How well do first-principles methods describe (H3O)Cl·H2O (P21/c)?

### Density
| source | value | notes |
|---|---|---|
| r²SCAN+rVV10 | 1.59 g/cm³ | calculated |
| measured | 1.46 g/cm³ | solid |

### Volume
| source | value | notes |
|---|---|---|
| r²SCAN+rVV10 | 9.46 Å³/atom | calculated |
| measured | 9.90 Å³/atom | diffraction |